Calculated properties

Ag₃Cu₂NiSn₂ (space group Pmm2)
functional: DFT-PBEsol
formation enthalpy: 0.01 eV atom⁻¹

CoAg (space group R-3m)
functional: DFT-PBE
volumetric mass density: 9.505 g/cm^3
mean nearest-neighbor separation: 2.715 Å
cell length a: 2.715 Å
c-axis length: 13.69 Å
minimum distance from Ag to any other atom: 2.715 Å

HfTiSi₂ (space group Pmn2₁), -1.5% isotropic strain within the (001) plane
functional: DFT-PBE
computed band gap: 0.00 eV

wurtzite MgTe (space group P6₃mc)
functional: DFT-PBE
G_VRH: 12.15 GPa
Young's modulus E in the Hill approximation: 32.59 GPa
C11: 50.20 GPa
C12: 27.38 GPa
C13: 23.80 GPa

Pb₅Ge₇ (space group C2)
functional: DFT-PBEsol
mean density of states in a window of roughly ±0.4 eV centred on E_F: 0.439 states/eV per atom

kieserite-type MgH2SeO5 (space group C2/c), -3% uniaxial strain along [010]
functional: DFT-PBE
volume: 11.1 Å^3/atom

WSi₃C₄ (space group P3m1)
functional: DFT-r2SCAN
remark: doubtful: the average over energy may be far from the value at the Fermi level itself, and can even change the other way
mean density of states in a window of roughly ±0.4 eV centred on E_F: 0.178 states/eV per atom

NaO (space group P4₂/mmc)
functional: DFT-PBEsol
remark: without LO-TO splitting
highest phonon wavenumber at q = 0 (without LO–TO splitting): 411 cm⁻¹
measured: NaO (P-62m): highest zone-centre phonon 794 cm⁻¹ (powder, Raman)